Ca4H6BrCl (C2/m, #12), +0.75% biaxial strain in the (010) plane
functional: r²SCAN
computed band gap: 2.11 eV

NiAl2 (P-62m, #189), on the lattice of IrAl2
functional: r²SCAN
computed band gap: 0.00 eV

BaPt2As (I-42d, #122), -1% uniaxial strain along [110]
functional: LDA
computed band gap: 0.00 eV

In5GaP2Sb4 (Cm, #8)
functional: HSE06
computed band gap: 0.20 eV

SnTi2Te6 (P-31m, #162)
functional: LDA
computed band gap: 0.00 eV

BaAu3B2 (P6/mmm, #191)
functional: HSE06
computed band gap: 0.00 eV

Ca2ReNi2 (C2/m, #12)
functional: HSE06
computed band gap: 0.00 eV

Sn3SeS5 (R3, #146)
functional: QSGW
computed band gap: 2.55 eV

ordered AlP0.5As0.5 (P-4m2, #115), at 1 GPa
functional: r²SCAN
computed band gap: 1.56 eV

C40 VSi2 (P6222), +2.4% uniaxial strain along [11-20]
functional: OFR2
computed band gap: 0.00 eV
observed: unstrained VSi2 (P6222): band gap 0 eV (a metal, no gap)

NaYIn2Cl6 (R3, #146), on the lattice of NaScIn2Cl6
functional: GW (G0W0@HSE06)
computed band gap: 5.71 eV

ScAu4 (I4/m)
functional: HSE06
computed band gap: 0.00 eV

2H-GaCuO2
functional: HSE06
computed band gap: 2.45 eV
observed: GaCuO2 (phase not stated): optical gap 3.6 eV (direct absorption edge, at F and L points)

Zr2PtS6 (P-3m1), +3% uniaxial strain along [1-100], other dimensions held
functional: HSE06+D3
computed band gap: 1.36 eV

MgZnO2 (P-4m2), -1% uniaxial strain along [001]
functional: HSE06
computed band gap: 3.70 eV
observed: MgZnO2 (alloy, P63mc): band gap 4.5 eV (film)

Ca2ZnO3 (C2/m, #12)
functional: HSE06
computed band gap: 4.68 eV

HfZrRuZn (I4/mmm, #139)
functional: optB88-vdW
computed band gap: 0.00 eV

Mg2Pt (I4/mcm, #140), on the lattice of Mg2Ni
functional: WC
computed band gap: 0.00 eV

Ca2YCu3 (P4/mmm), on the lattice of Ca2YZn3
functional: HISS
computed band gap: 0.00 eV

Ga2Al2B2Sb5P (C2, #5)
functional: HSE06
computed band gap: 0.50 eV

Mg3YCu4 (P4/mmm)
functional: r²SCAN
computed band gap: 0.00 eV

L21 NbRu2Al, -0.8% uniaxial strain along [001]
functional: r²SCAN
computed band gap: 0.00 eV

C40 CrSi2 (P6222, #180)
functional: PBE0-1/3
computed band gap: 2.76 eV
observed: band gap 0.35 eV (C40, single crystal)

TaGe2 (P6222, #180)
functional: HSE06
computed band gap: 0.00 eV
observed: band gap 0 eV (C40, a metal, no gap)